O (P42/mnm); rVV10; maximum spin magnetic moment on a single atom 0.810 μ_B
Rb2MnCl4Br2 (I4/mmm); DFT-r2SCAN; maximum spin magnetic moment on a single atom 3.073 μ_B
rhombohedral BiFeO3 (R3c), -1% biaxial strain in the (0001) plane; SCAN+rVV10; maximum spin magnetic moment on a single atom 3.953 μ_B; strain-induced change in total energy 2.924 meV atom⁻¹; avg. in-plane stress (+ = tension) -3.383 GPa; vs observed: BiFeO3 (R3c): ordered moment 3.9 μB (for Fe, give or take 0.2, including the spin that spreads onto neighbouring oxygen, at 5 K, by inelastic neutron scattering, on a single crystal)
Hf2ZrVN4 (Pmmm), keeping the Hf2ZrTiN4 lattice; DFT-HSE06; maximum spin magnetic moment on a single atom 2.256 μ_B
InGaAlVAs4 (Pm), under uniaxial strain of +2.4% in the [100] direction, other dimensions fixed; r²SCAN+D3(BJ); maximum spin magnetic moment on a single atom 1.932 μ_B; strain-induced change in total energy 4.827 meV atom⁻¹; axial stress under uniaxial loading (tensile positive) 2.653 GPa
Ba4ZnCuO6 (C2/m); LMBJ; maximum spin magnetic moment on a single atom 0.653 μ_B
Li2ReCl6 (R-3); r²SCAN+D3(BJ)+SOC; maximum spin magnetic moment on a single atom 2.429 μ_B; maximum absolute local orbital moment 0.037 μ_B
Sr2MnTeO6 (Fm-3m); SCAN (remark: not the ground state); maximum spin magnetic moment on a single atom 2.026 μ_B
RbCrS2 (R3m), +2% biaxial strain in the (10-10) plane; MS-PBEl; maximum spin magnetic moment on a single atom 3.068 μ_B; strain-induced change in total energy 5.971 meV atom⁻¹; avg. in-plane stress (+ = tension) 2.187 GPa
FrOsF6 (R-3m); RS-DDH; maximum spin magnetic moment on a single atom 2.414 μ_B
Cr2O3 (R-3c); DFT (LDA) (remark: not the ground state); maximum spin magnetic moment on a single atom 3.074 μ_B; vs observed: ordered moment 2.76 μB (for Cr, extrapolated to 0 K)
MnTe (Cmc21), -1.2% (100) biaxial strain; optB88-vdW+U+SOC; maximum spin magnetic moment on a single atom 4.481 μ_B; maximum absolute local orbital moment 0.018 μ_B; vs observed: unstrained MnTe (NiAs type, P63/mmc): ordered moment 5 μB (for Mn)
NaMnSb (P4/nmm), -0.5% uniaxial strain along [100]; r²SCAN+rVV10; maximum spin magnetic moment on a single atom 4.456 μ_B; vs observed: unstrained NaMnSb (P4/nmm): ordered moment 4.08 μB (powder, for Mn, 24 K, neutron diffraction)
Mn2CoAl (F-43m), +0.5% strain applied along the [001] axis; mBJ; maximum spin magnetic moment on a single atom 3.319 μ_B
ZnFeP2O7 (P1); WC; maximum spin magnetic moment on a single atom 3.628 μ_B
Cd3Mn2SeTe4 (I-4m2), keeping the Cd3Zn2SeTe4 lattice; DFT-PBEsol; maximum spin magnetic moment on a single atom 4.315 μ_B